Task: estimate the DFT-r2SCAN result for AgBaO3 (Pm-3m, cubic).
Answer: energy of formation -1.21 eV/atom

Task: estimate the DFT-PBE result for Rb2NiF6 (Fm-3m).
Answer: energy of formation -2.23 eV/atom

Q: What does DFT-r2SCAN give for CaCu3O4 (Pm-3n, cubic)?
A: The energy of formation is -1.40 eV/atom.

Q: What does r2SCAN+rVV10 give for Tl2ZrSnS4 (C2/c, monoclinic)?
A: The energy of formation is -1.01 eV/atom.

Q: What does DFT-PBE give for KAl2I7 (I41, tetragonal) (without spin polarization)?
A: The energy of formation is -0.86 eV/atom.

Task: estimate the r2SCAN+rVV10 result for KFe2Se3 (Cmcm, orthorhombic).
Answer: energy of formation -0.76 eV/atom

Q: What does r2SCAN+U give for Li2FeCrO4 (Pmm2)?
A: The energy of formation is -2.15 eV/atom.

Task: estimate the DFT-r2SCAN result for LiMgH4 (P4/mmm, tetragonal).
Answer: energy of formation 0.01 eV/atom

In the lab, BiCl3 (phase not stated) shows a formation enthalpy of -379.1 kJ/mol (298 K).
Task: estimate the r2SCAN+D4 result for BiCl3 (Cmc21).
Answer: energy of formation -1.21 eV/atom

Task: estimate the r2SCAN+U result for RaFeO3 (C2/m, monoclinic).
Answer: energy of formation -2.07 eV/atom

Task: estimate the DFT-r2SCAN result for Zr2CoP (P21/m, monoclinic) (without spin polarization).
Answer: energy of formation -0.95 eV/atom

Q: What does DFT-r2SCAN give for BAsH2 (P213)?
A: The energy of formation is -0.01 eV/atom.

Task: estimate the DFT-r2SCAN result for CaFeVO5 (Pbam).
Answer: energy of formation -2.54 eV/atom

Task: estimate the DFT-r2SCAN result for Li2ZrBr4Cl2 (C2/c, monoclinic).
Answer: energy of formation -1.82 eV/atom

Q: What does r2SCAN+U give for Tl2Cr2O7 (thallous dichromate) (I41/a, tetragonal)?
A: The energy of formation is -1.47 eV/atom.

Measurements on EuOCl (P4/nmm) find a formation enthalpy of -903.4 kJ/mol (solution calorimetry in 1.000 N HCl).
Task: estimate the r2SCANh result for PbFCl-type europium oxide chloride.
Answer: energy of formation -2.92 eV/atom